Simulation summary

When Sr2As [I4/mmm] is calculated with HSEsol, the average volume per atom is 32 A^3/atom.

When Cs2NaZnF6 [Fm-3m] is calculated with HSE06 hybrid DFT, the frequency of the lowest Γ-point optical mode (negative values denote imaginary frequencies) is -410.0 1/cm.

When In2B4As3Bi3 [P3m1] is calculated with r²SCAN+SOC, the ΔEf is 0.4 eV atom⁻¹.

When BaCaPCl [R3m] is calculated with DFT (PBEsol) (remark: without LO-TO splitting), the highest phonon wavenumber at q = 0 (without LO–TO splitting) is 251 1/cm.

We ran PET-OMAD-S (machine-learned potential) on BaSrPdGa [R3m] (at 2 GPa) (remark: without LO-TO splitting) and found that its highest phonon wavenumber at q = 0 (without LO–TO splitting) is 198 1/cm.

When ceria (CeO2) ((001) in-plane biaxial strain of -1.6%) is calculated with r2SCAN meta-GGA, the energy relative to the unstrained structure is 9.728 meV atom⁻¹ and the mean in-plane normal stress in the tension-positive convention is -6.809 GPa.

When ordered PtSe0.25S0.75 [I-42m] is calculated with r2SCAN meta-GGA, the average volume per atom is 19 A^3/atom.

We ran HSE06 hybrid DFT on PtNi2Ge4 [R-3m] and found that its frequency of the lowest Γ-point optical mode (negative values denote imaginary frequencies) is 64.46 1/cm.

We ran HISS on YScAs2O8 [I-4m2] and found that its Voigt–Reuss–Hill shear modulus is 70.95 GPa, its aggregate Young's modulus Y (VRH) is 184.8 GPa, its elastic stiffness coefficient c11 is 270.5 GPa, its elastic stiffness coefficient c12 is 50.34 GPa, its elastic stiffness coefficient c13 is 107.7 GPa and its elastic stiffness coefficient c33 is 363.7 GPa.

We ran r2SCAN meta-GGA on In3Au6Bi2Sb [P1] and found that its ΔEf is -0.1 eV atom⁻¹.

We ran DFT (PBEsol) on RbNaCdTe2 [I-4m2] and found that its average volume per atom is 34 A^3/atom.

We ran DFT-LDA on MoNb2Si2 [P4/mbm] and found that its electronic DOS in a window of about ±0.2 eV centered on the Fermi energy is 0.625 states/eV per atom.

When hexagonal diamond Si [P6_3/mmc] ((0001) in-plane biaxial strain of -1.5%) is calculated with SCC-DFTB (tight binding), the average volume per atom is 20 A^3/atom. Measurements on unstrained Si (Fd-3m) find a volume of 20.02 Å³/atom (298 K, diffraction).

When Zr2C [R-3m] is calculated with HSE06 hybrid DFT, the electronic DOS in a window of about ±0.2 eV centered on the Fermi energy is 0.423 states/eV per atom and the average Fermi velocity is 5.013 10⁵ m/s.

When SnTiGe2Te2 [P4mm] is calculated with DFT-LDA, the frequency of the lowest Γ-point optical mode (negative values denote imaginary frequencies) is 34.02 1/cm.

When SrMgSn [Pnma] is calculated with PET-OMAD-S (machine-learned potential), the compression modulus is 36 GPa.

We ran MACE-MPA-0 (machine-learned potential) on K2PdO2 [Cmc2_1] and found that its ΔEf is -1.1 eV atom⁻¹.

We ran MACE-MPA-0 (machine-learned potential) on CsMg4PAs2 [P4/mmm] (+1% biaxial strain in the (100) plane) and found that its frequency of the lowest Γ-point optical mode (negative values denote imaginary frequencies) is 24.17 1/cm.

When Co5Al4Ge [P4/mmm] (+0.5% uniaxial strain along [001]) is calculated with r²SCAN+rVV10, the electronic DOS in a window of about ±0.2 eV centered on the Fermi energy is 0.352 states/eV per atom, the spin polarization near EF is 54.20 % and the largest local spin magnetic moment μ_spin is 0.781 Bohr magnetons.

When α-N [Pa-3] (4.5 GPa) is calculated with HSE06+D3 (remark: without LO-TO splitting), the highest phonon wavenumber at q = 0 (without LO–TO splitting) is 2577 1/cm. In experiments on N2 (Pa-3) at ambient pressure, the highest zone-centre phonon is 2328 cm⁻¹ (Raman).

We ran DFT (PBEsol) on WNi2 [Immm] and found that its compression modulus is 279 GPa.

We ran DFT (PBEsol) on K2AcLaTe4 [P2/m] and found that its calculated minimum direct band gap is 1.637 eV.

When LiCu3TiTe4 [P-43m] ((111)-plane biaxial strain: +4.5%, cell clamped out of plane) is calculated with r2SCAN meta-GGA, the frequency of the lowest Γ-point optical mode (negative values denote imaginary frequencies) is 61.81 1/cm, the orientationally averaged electronic relative permittivity εr,∞ is 7.818 and the static refractive index n(0) averaged over directions is 2.796.

We ran r2SCAN meta-GGA on BaSrAsBr [R3m] and found that its εs is 12.

We ran r2SCAN meta-GGA on Ba2AlNbO6 [Fm-3m] (+1% uniaxial strain along [111]) and found that its lattice parameter a is 7.993 angstrom, its density is 6.382 g cm⁻³, its mean nearest-neighbour distance is 2.151 angstrom, its shortest Al–neighbor distance in the first coordination shell is 1.980 angstrom, its first-shell Al bond distance (max.) is 1.980 angstrom and its mean transverse strain ε_trans is -0.186 %.

When β-CoAl is calculated with DFT (PBEsol) (remark: without LO-TO splitting), the highest phonon wavenumber at q = 0 (without LO–TO splitting) is 341 1/cm.

When AgGeSeS2 [C2/m] ((001) in-plane biaxial strain of +3%) is calculated with r²SCAN+SOC, the electronic DOS in a window of about ±0.2 eV centered on the Fermi energy is 0.616 states/eV per atom.

We ran optB88-vdW on MoTeS4 [P2/m] (+3% biaxial strain in the (100) plane) and found that its magnetic moment per atom is 0.3 μ_B/atom.

We ran PET-OMat-S (machine-learned potential) on ordered Sc0.5In0.25Al0.25N [Cmmm] and found that its compression modulus is 193 GPa.

We ran DFT (PBEsol) on TaSi2 [Cmcm] and found that its frequency of the lowest Γ-point optical mode (negative values denote imaginary frequencies) is 70.24 1/cm.

When K3Ta2BiO9 [P-3m1] is calculated with r2SCAN meta-GGA, the ΔEf is -2.4 eV atom⁻¹.

When ordered In0.5Al0.5As0.25Sb0.75 [P-4m2] is calculated with DFT-LDA, the average volume per atom is 30 A^3/atom.